DFT results

GFN1-xTB (tight binding) run on Mo2S3Se [P3m1], +3.6% axial strain along [1-100] at fixed cross-section (remark: doubtful: it relaxed to a cell whose proportions differ from the given one's by over 8%) finished: calculated E_gap = 0.53 eV [observed: Mo2S3Se (alloy, P63/mmc): optical gap 1.79 eV (1 layer, photoluminescence)]
r2SCAN meta-GGA run on SnCd2MgS4 [P3m1], using the MgCd2ZnS4 cell parameters finished: calculated E_gap = 0.98 eV
r2SCAN+rVV10 run on W2Si3C5 [I-4m2], -3% biaxial strain in the (001) plane, other dimensions held finished: calculated E_gap = 0.00 eV
RPBE+D3 run on rock-salt AgCl, shear strain of +1.12% between the [110] and [001] directions finished: calculated E_gap = 1.08 eV [observed: unstrained AgCl (NaCl structure, Fm-3m): band gap 3.25 eV (indirect, at low temperature)]